Within DFT-HSE06, B3AsO6 (P212121) is found to have a calculated band gap of 6.86 eV.

SrAl₂O₄ (Fd3̄m) was studied in DFT-r2SCAN, where its calculated band gap equals 3.98 eV. In the lab, SrAl2O4 (P21) shows an optical gap of 6.5 eV (onset of fundamental absorption in VUV spectra).

HgBeS₂ (I4̄2d) was studied in DD-r2SCANH with spin-orbit coupling, where its calculated band gap equals 2.81 eV.

Ag₂BeSnS₄ (I4̄) was studied in G0W0 with spin-orbit coupling, where its calculated band gap equals 2.15 eV.

Mg2TiO4 (Pnma) was studied in DD-r2SCANH, where its calculated band gap equals 7.70 eV.

BN (R3m) was studied in DFT-HSE06, where its calculated band gap equals 6.95 eV. Experimentally, BN (hexagonal (h-BN), P63/mmc) has a band gap of 5.8 eV (reflection).

Within DFT-HSE06, B₁₅C₂₄N₁₃ (P6̄) is found to have a calculated band gap of 0.95 eV.

BaSrZr₈Tc₆Bi₂ (Pmma) was studied in DFT-r2SCAN, where its calculated band gap equals 0.00 eV.

BaHfGe₃O₉ (P321) was studied in DFT-HSE06, where its calculated band gap equals 3.71 eV.

LiAlS₂ (P4̄m2) was studied in DFT-HSE06, where its calculated band gap equals 4.31 eV.

NaGaTe2 (I4/mcm) was studied in DFT-HSE06, where its calculated band gap equals 0.93 eV.

Within DFT-r2SCAN, PaPt₂In (Pnma) is found to have a calculated band gap of 0.00 eV.

YWN₃ (Iba2) was studied in DFT-r2SCAN, where its calculated band gap equals 1.62 eV.

BaNb₃Te₃ (P6₃/m) was studied in r2SCAN+rVV10, where its calculated band gap equals 0.00 eV.

Sr2La2Mg2TaSbO12 (P21) was studied in DFT-HSE06, where its calculated band gap equals 5.95 eV.

Within GW (G₀W₀@r2SCAN), Cs2WO4 (Pnma) (start: r²SCAN) is found to have a calculated band gap of 7.47 eV.